DFT results

## orthorhombic ZrRh in Cmcm
rVV10 results
remark: doubtful: it includes the strain energy of another functional's geometry
formation energy: -0.79 eV/atom

## hexagonal Nb3Te4 in P6_3/m, In_Nb, substitution level 1/18
DFT (LDA) results
density of states within about 0.4 eV of the Fermi level: 0.479 states/eV per atom

## orthorhombic Sc4In3N7 in Imm2, Pb_In (site 3 of 3), substitution level 1/6
MACE-MPA-0 (machine-learned potential) results
substitution energy: 2.03 eV

## monoclinic Sr2P2O7 (110) in C2/m, 11.4 Å thick film
DFT-PBEsol results
ionization energy: 5.62 eV

## tetragonal Fe3Pt2Ni in P4/mmm
HISS results
density of states within about 0.2 eV of the Fermi level: 0.266 states/eV per atom
spin polarisation near the Fermi level: -21.89 %
largest spin moment on one atom: 3.443 μB

## L12 TaCo3 in Pm-3m, Al_Ta, substitution level 1/8
DFT (r2SCAN) results
lattice constant a: 3.589 Å
mean distance from the doped site to its 12 nearest neighbours: 2.515 Å
change in volume per atom: -0.934 %

## cubic Cr23C6 in Fm-3m, Si_C, substitution level 1/6
SevenNet-0 (machine-learned potential) results
substitution energy: 1.40 eV

## tetragonal LaPtAuGa2 (110) in P4/nmm, 4.4 Å thick film
hybrid DFT (HSE06) results
density of states within about 0.2 eV of the Fermi level: 0.384 states/eV per atom

## orthorhombic Ni3Sn in Pmmn
rMS-RPBEl results
density of states within about 0.4 eV of the Fermi level: 0.898 states/eV per atom

## monoclinic SnGeSeTe in Cc, Bi_Sn, substitution level 1/8
optPBE-vdW results
computed gap between filled and empty levels: 0.000 eV

## orthorhombic TaMnNiRh5 in Pmmm
DFT (r2SCAN) results
formation energy: -0.40 eV/atom

## hexagonal ZnTe in P6_3mc
DFT (LDA) results
computed widest gap near the Fermi level: 1.408 eV
computed gap between filled and empty levels: 1.408 eV
observed: ZnTe (P63mc): band gap = 2.3 eV (nanostructure, micro-photoluminescence of single nanowires at room temperature)

## monoclinic HfVO4 in C2/m
TASK results
computed band gap: 0.79 eV

## NiCu2Al2, (010) film, about 7 Å thick ({001} on the underlying tetragonal axes), with In for the outermost Al
SG4 results
remark: doubtful
density of states within about 0.2 eV of the Fermi level: 0.429 states/eV per atom

## La4InGe in P21/m
DFT (r2SCAN) results
lattice constant a: 6.016 Å
lattice constant b: 7.128 Å
lattice constant c: 9.053 Å

## orthorhombic La5PAs4 (010) in Immm, 6.1 Å thick film
vdW-DF3-opt1 results
electron affinity: 3.73 eV

## ScFeGe in P4/nmm, neutral Sc vacancy, 24-atom cell
DFT (r2SCAN) results
mean outward shift of the defect site's first shell of neighbours: -0.027 Å
largest shift of a host atom: 0.070 Å

## tetragonal Y2PtIn in P4/mmm
PET-OMat-S (machine-learned potential) results
formation energy: -0.88 eV/atom

## orthorhombic Ca3Hf2TiIr3Ga3 in Imm2
PET-OMat-S+D3(BJ) (machine-learned potential) results
volume: 17.0 Å³/atom

## rhombohedral Sb4Te3 in R-3m, Nb_Sb (6-fold site), substitution level 1/28
r2SCAN+rVV10 results
substitution energy: -0.29 eV

## monoclinic Sn2PtS6 in C2/m
r2SCAN+D3(BJ) results
formation energy: -0.57 eV/atom

## Ba3Ti4O9 in R-3m, Cs substituting for Ba (12-fold site), 1 in 6
DFT (LDA) results
remark: doubtful: it includes the strain energy of another functional's geometry
substitution energy: 2.00 eV

## hexagonal Nb4ZnAlC2 in P-6m2
hybrid DFT (HSE06) results
density of states within about 0.4 eV of the Fermi level: 0.367 states/eV per atom

## monoclinic TiS2 in C2/m
HSE06+D3(BJ) results
computed band gap: 0.55 eV
observed: TiS2 (C6 (CdI2 type), P-3m1): optical gap = 0.7 eV (298 K, near-stoichiometric, slightly Ti-rich)

## monoclinic Mg5Se3STe in Cm
hybrid DFT (HSE06) results
mean distance from Se to its 6 nearest neighbours: 2.754 Å
mean distance from S to its 6 nearest neighbours: 2.672 Å

## GdPdSb, (10-10) film, about 8 Å thick, with Ni for the outermost Pd
DFT-PBEsol results
work function: 4.46 eV

## monoclinic Ti4CO5 in C2/m
hybrid DFT (HSE06) results
remark: doubtful: it includes the strain energy of another functional's geometry
formation energy: -2.65 eV/atom

## SmOF in Pnma
v2-sregTM results
largest spin moment on one atom: 4.884 μB

## tetragonal CrGeO4 in I4_1md
hybrid DFT (HSE06) results
net magnetic moment: 0.33 μB/atom

## tetragonal CaIr2GaSi in P4/nmm
DFT (LDA) results
remark: doubtful: it includes the strain energy of another functional's geometry
formation energy: -0.81 eV/atom

## ZrTiCu in P4/nmm
PET-OMat-S (machine-learned potential) results
bulk modulus: 104 GPa

## orthorhombic NiAuSn2 (100) in Pmmn, 5.8 Å thick film
hybrid DFT (HSE06) results
computed band gap: 0.00 eV